Crystal & Symmetry & System & Functional & Remark & Atomic volume [Å^3/atom] & experiment \\
\hline
Mn2Br3F & C2/m & - & r²SCAN+U+rVV10 & - & 26 & - \\
Pb$_{x}$Ir$_{1-x}$O$_{2}$ (x = 0.25) & P4$_{2}$/mnm & random mixed crystal & r²SCAN & - & 11 & - \\
Nb$_{2}$CAs MAX phase & P6$_{3}$/mmc & - & r²SCAN & - & 14 & - \\
Al$_{x}$Co$_{1-x}$P (x = 0.933) & F$\bar{4}$3m & random mixed crystal & r²SCAN & Its Co was calculated without spin, though such an ion may have a moment. In our three tests the state with spin was the lower, so these values may be a wrong state's & 20 & - \\
CdIn$_{4}$Sb$_{4}$S & R3m & - & r²SCAN+rVV10 & - & 33 & - \\
Mo$_{x}$V$_{1-x}$O$_{2}$ (x = 0.75) & P4$_{2}$/mnm & random mixed crystal & r²SCAN+U & - & 11 & - \\
GaCrSnO6 & P42nm & - & r²SCAN & - & 10 & - \\
B-type Sc2O3 & C2/m & - & r²SCAN & - & 11 & Sc2O3 (Ia-3): volume = 11.89 Å³/atom (296 K, diffraction) \\
Sr2CoRuSi2 & P-4m2 & - & r²SCAN+rVV10 & - & 24 & - \\
zinc chromite & Fd$\bar{3}$m & - & r²SCAN+U & - & 10 & volume = 10.32 Å³/atom (298 K, diffraction) \\
(V$_{x}$In$_{1-x}$)$_{2}$O$_{3}$ (x = 0.25) & R$\bar{3}$c & random mixed crystal & r²SCAN+U & - & 12 & - \\
AuSb$_{2}$S$_{2}$ & P2$_{1}$/m & - & r²SCAN+rVV10 & - & 26 & - \\